cadmium hydroxyfluoride (Cd(OH)F) (space group P63mc) by HSE06 hybrid DFT => computed direct band gap 3.89 eV
MnFe2S4 (space group I-4) by HSE06 hybrid DFT => computed direct band gap 2.37 eV
Cd4TeSeS2 (space group I-42m) by HSE06 hybrid DFT => computed direct band gap 1.59 eV
Cs5AsS4F2 (space group Cm) by HSEsol => computed direct band gap 3.29 eV, D_calc 3.57 g/cm³
Bi3Ga2IrO9 (space group P-1) by HSE06+D3 => computed direct band gap 2.11 eV, computed energy gap including spin-orbit interaction 1.90 eV, D_calc 8.64 g/cm³, E_hull (compound itself excluded from the hull) 113 meV/atom
Cu6Ga6Te5Se7 (space group P1) by r2SCAN+rVV10 => computed direct band gap 0.61 eV
CaPbMgI6 (space group P312) by HSE06 hybrid DFT => computed direct band gap 3.94 eV
AlV(P2O7)2 (space group P21) by HSE06 hybrid DFT => computed direct band gap 2.41 eV
K(H2S)(SeH) (space group Cm) by HSE06 hybrid DFT => computed direct band gap 4.24 eV, computed energy gap including spin-orbit interaction 4.14 eV, D_calc 1.90 g/cm³, E_hull (compound itself excluded from the hull) 30 meV/atom
RhSn10Ge4SbO32 (space group P1) by HSE06 hybrid DFT => computed direct band gap 1.99 eV, computed energy gap including spin-orbit interaction 1.95 eV, D_calc 6.85 g/cm³, E_hull (compound itself excluded from the hull) 31 meV/atom
Ca2WO5 (space group P21/c) by HSE06 hybrid DFT => computed direct band gap 4.37 eV, computed energy gap including spin-orbit interaction 4.31 eV, D_calc 5.55 g/cm³, E_hull (compound itself excluded from the hull) 49 meV/atom
Na2CaAl2SiO4(PO4)2 (space group Ibca) by HSE06 hybrid DFT => computed direct band gap 6.99 eV
tin(IV) selenide (SnSe2) (space group I-42d) by r2SCAN+rVV10 => computed direct band gap 1.49 eV [expt.: SnSe2 (P-3m1): smallest direct gap = 1.62 eV (optical measurement)]
CsLiWS4 (space group I-4) by HSE06+D3 => computed direct band gap 2.96 eV, computed energy gap including spin-orbit interaction 2.79 eV, D_calc 4.01 g/cm³, E_hull (compound itself excluded from the hull) 99 meV/atom
Cu2WMoO8 (space group P1) by HSE06 hybrid DFT => computed direct band gap 3.46 eV
Li2InGaSi2Te2Se6 (space group P1) by HSE06 hybrid DFT => computed direct band gap 2.79 eV, computed energy gap including spin-orbit interaction 2.67 eV
Be2Au4O5(OH)3F3 (space group P21/m) by HSE06 hybrid DFT => computed direct band gap 3.03 eV, computed energy gap including spin-orbit interaction 3.07 eV
LiAgAu2Ti2O6 (space group C2/m) by HSE06 hybrid DFT => computed direct band gap 2.43 eV, computed energy gap including spin-orbit interaction 1.56 eV
BaTiN2 (space group Cmce) by HSE06 hybrid DFT => computed direct band gap 2.23 eV, computed energy gap including spin-orbit interaction 2.23 eV
Cu4TiTe4 (space group P-43m) by HSE06 hybrid DFT => computed direct band gap 1.73 eV
LiAl3ON3H (space group C2/m) by HSE06 hybrid DFT => computed direct band gap 5.32 eV
Mg2Be8C5 (space group I4/mmm) by HSE06 hybrid DFT => computed direct band gap 1.92 eV
SnSi9 (space group P21) by HSE06 hybrid DFT => computed direct band gap 1.50 eV, computed energy gap including spin-orbit interaction 0.94 eV
rhombohedral aluminium carbide (space group R-3m) by HSE06 hybrid DFT => computed direct band gap 2.89 eV